formula & symmetry & case & theory & remark & result & measured \\
\hline
TaSiGe$_2$ & No. 156 & - & MACE-MPA-0 (machine-learned potential) & doubtful: it relaxed to a cell whose proportions differ from the given one's by over 8% & volume 21.6 Å³ per atom & - \\
LiCa$_2$LaTi$_4$O$_{12}$ & No. 139 & at 16 GPa & LAK & doubtful & hole mass (harmonic mean over directions) 1.196 m_e & - \\
NaCl-type scandium arsenide & - & - & DFT-PBEsol & - & energy of formation -1.42 eV per atom & formation enthalpy -268 kJ/mol (298 K, thermochemical tables) \\
Co$_4$NiSi$_{10}$ & No. 12 & under uniaxial strain of -3.6% in the [010] direction & DFT-PBE & - & longest distance from Ni to its first shell of neighbours 2.357 Å; mean transverse strain 1.316 % & - \\
Sn3Ge3N8 & R3 & - & PET-MAD-S 1.6 (machine-learned potential) & - & lowest optical phonon at the zone centre (negative if imaginary) 98.76 cm⁻¹ & - \\
ZrRuN$_2$ & No. 166 & - & HSE06@PBE & - & theoretical band gap 1.71 eV & - \\
YSc$_2$N$_3$ & No. 164 & - & DFT-PBE & doubtful & shear modulus (Hill average) 135.6 GPa; Young's modulus (Hill average) 325.4 GPa; elastic constant C11 361.7 GPa; elastic constant C12 93.11 GPa; elastic constant C13 84.85 GPa; elastic constant C33 379.3 GPa & - \\
ordered Ge$_{0.375}$Si$_{0.625}$ & No. 35 & under uniaxial strain of +1.6% in the [010] direction & DFT (LDA) & - & theoretical smallest direct gap 0.422 eV & - \\
TaWSSe3 & P3m1 & +1.5% biaxial strain in the (0001) plane & r²SCAN+rVV10 & - & theoretical band gap 0.00 eV & - \\
ordered Pd$_2$Ge$_{0.5}$Si$_{0.5}$ & No. 174 & -1.5% equibiaxial strain in (0001), other strain components zero & DFT-PBEsol & - & mean distance to the nearest neighbour 2.457 Å; shortest distance from Si to its first shell of neighbours 2.405 Å; longest distance from Si to its first shell of neighbours 2.554 Å & - \\
Cs$_2$LiTe$_3$ & No. 63 & - & PET-OMat-S (machine-learned potential) & - & lowest optical phonon at the zone centre (negative if imaginary) -167.2 cm⁻¹ & - \\
vanadium nitride & No. 225 & at 9 GPa & LAK & without LO-TO splitting & top optical phonon 362 cm⁻¹ & - \\
CuGaSSe & No. 9 & at 4 GPa & DFT-PBEsol & - & theoretical smallest direct gap 0.710 eV & CuGaSSe (I-42d) at ambient pressure: optical gap 1.92 eV (absorption) \\
ScPb$_2$NbO$_6$ & No. 123 & - & DFT-PBE & - & energy of formation -2.24 eV per atom & - \\
WGeSi & No. 63 & ε$_{biax}$ = +1% in the (010) plane & DFT-PBEsol & - & volume 14.4 Å³ per atom & - \\
titanium monosilicide & No. 65 & - & LAK & - & volume 14.7 Å³ per atom & - \\